First-principles data

| crystal | space group | case | experimental value | method | remark | result |
|---|---|---|---|---|---|---|
| orthorhombic VTaO5 | Pmm2 | - | VTaO5 (Pnma): volume 16.19 Å³/atom (diffraction) | MACE-MPA-0+D3(BJ) (machine-learned potential) | - | volume 13 Å³ per atom |
| α-germanium(II) telluride | R3m | - | - | r²SCAN+rVV10 | - | lowest optical phonon at the zone centre (negative if imaginary) 95.23 cm⁻¹ |
| rhombohedral ZnCdLi2F6 | R3 | - | - | HSE06@PBE | - | calculated smallest direct gap 6.288 eV |
| hexagonal BiAu2 | P6_3/mmc | at 0.5 GPa | - | DFT-PBEsol | - | change in volume -0.448 % |
| Ba2LaSbO6 | R-3 | - | - | DFT-PBEsol | - | lowest optical phonon at the zone centre (negative if imaginary) 34.27 cm⁻¹; mean electronic relative permittivity 4.373; long-wavelength refractive index (mean over directions) 2.091; birefringence (extraordinary less ordinary index) -0.029 |
| rhombohedral Li3AgSe2 | R-3m | - | - | PET-MAD-S 1.6 (machine-learned potential) | without LO-TO splitting | highest zone-center phonon 428 cm⁻¹ |
| cubic ZrTiPb2O6 | Fm-3m | - | - | DFT-PBE | without LO-TO splitting | highest zone-center phonon 789 cm⁻¹ |
| Al2PAs | P3m1 | +3% biaxial strain in the (0001) plane, other dimensions held | - | GFN1-xTB (tight binding) | - | lowest optical phonon at the zone centre (negative if imaginary) 74.08 cm⁻¹ |
| monoclinic Hg5CdTe6 | C2 | +3% biaxial strain in the (001) plane, other dimensions held | - | DFT-PBE | - | electron effective mass 0.37 electron masses |
| orthorhombic AlIn2N3 | Cmc2_1 | -0.8% biaxial strain in the (100) plane | - | DFT-PBE | - | hole mass (harmonic mean over directions) 0.336 m_e; energy relative to the unstrained cell 1.476 meV/atom; mean in-plane stress, positive in tension -2.115 GPa |
| rhombohedral MnBi2ScO6 | R3 | - | - | DFT-PBE | - | formation energy -1.9 eV per atom |
| tetragonal ZnAuMn2 | P4/mmm | -1% uniaxial strain along [110] | - | DFT-PBEsol | - | magnetic moment 0.0 μB per atom |
| orthorhombic SiCO4 | Cmmm | at 8 GPa | - | PBE+D3(BJ) | - | longest distance from O to its first shell of neighbours 1.675 Å; change in volume -8.629 % |
| trigonal PbSi2CGe2 | P3m1 | - | - | PW91 | - | density of states within about 0.2 eV of the Fermi level 0.306 states/eV per atom |
| NiSnBr4 | - | atomically thin sheet | - | WC | - | magnetic moment 0.3 μB per atom |
| cubic PbBa3S4 | Pm-3m | - | - | MACE-MPA-0 (machine-learned potential) | - | longitudinal speed of sound in a polycrystal 3.969 km/s; transverse speed of sound in a polycrystal 2.268 km/s; elastic Debye temperature 236.4 K |
| RbCuVN2 | P-4m2 | - | - | DFT (LDA) | - | magnetic moment 0.0 μB per atom |
| trigonal CrLaTeO6 | P-31c | - | - | PBE+U | - | largest spin moment on one atom 2.920 μB |
| cubic ordered AlAs0.5Sb0.5 | F-43m | -1% biaxial strain in the (001) plane | - | DFT-PBE | - | hole mass (harmonic mean over directions) 0.195 m_e |
| monoclinic NbTaSc2O8 | P2 | +4.5% shear strain between [010] and [100] | - | DFT-PBE | - | energy relative to the unstrained cell 4.566 meV/atom; shear stress 2.742 GPa |
| Heusler InAg2La | - | -1.5% biaxial strain in the (110) plane | - | DFT-PBEsol | - | density of states within about 0.2 eV of the Fermi level 0.397 states/eV per atom; mean Fermi velocity 5.985 10⁵ m/s; energy relative to the unstrained cell 3.681 meV/atom; mean in-plane stress, positive in tension -1.708 GPa |
| cubic AgFe3 | Pm-3m | - | - | DFT (LDA) | - | elastic constant C44 132.5 GPa; largest spin moment on one atom 2.224 μB; Poisson's ratio (Hill average) 0.273; longitudinal speed of sound in a polycrystal 5.219 km/s; transverse speed of sound in a polycrystal 2.916 km/s; elastic Debye temperature 422.3 K |
| In3GaAs4 | P-43m | - | - | DFT-PBE | - | lattice constant a 6.082 Å; density 5.270 g/cm³; mean distance to the nearest neighbour 2.581 Å |
| rhombohedral ordered In0.75Al0.25N | R-3m | - | - | DFT-r2SCAN | - | density 7.700 g/cm³; mean distance to the nearest neighbour 2.235 Å; lattice constant a 3.185 Å; lattice constant c 31.49 Å; mean distance from the In site to its 6 nearest neighbours 2.301 Å |
| Sn4S2SeTe | C2/m | -0.5% biaxial strain in the (100) plane | - | PET-OMat-S (machine-learned potential) | - | energy relative to the unstrained cell 0.164 meV/atom; mean in-plane stress, positive in tension -0.205 GPa |
| orthorhombic ordered Hg0.5Cd0.5Te | Ima2 | - | - | rev-vdW-DF2 | - | calculated band gap 0.0 eV |
| hexagonal BN (boron nitride) | P-6m2 | started as WC type | - | DFT-r2SCAN | doubtful: it includes the strain energy of another functional's geometry | energy relative to the P-6m2 structure 2784 meV/atom |
| hexagonal Cu3Te2Se | P-6m2 | - | - | SevenNet-l3i5 (machine-learned potential) | - | formation energy -0.1 eV per atom |
| defect chalcopyrite mercury selenogallate | I-4 | +1.5% uniaxial strain along [001] | - | DFT-PBEsol | without LO-TO splitting | highest zone-center phonon 255 cm⁻¹ |
| WTe2 (tungsten(IV) telluride) | - | atomically thin sheet | - | SevenNet-l3i5 (machine-learned potential) | - | mean in-plane Young's modulus of the sheet 42.14 N/m |
| tetragonal TaHf2LuO8 | I-4 | - | - | MACE-MPA-0 (machine-learned potential) | - | elastic constant C11 361.2 GPa; elastic constant C12 107.9 GPa; elastic constant C13 86.00 GPa; elastic constant C33 310.3 GPa; elastic constant C44 21.91 GPa |
| trigonal Ga3P2As | P3m1 | at 6 GPa | - | HSE06@PBE | - | calculated smallest direct gap 2.371 eV |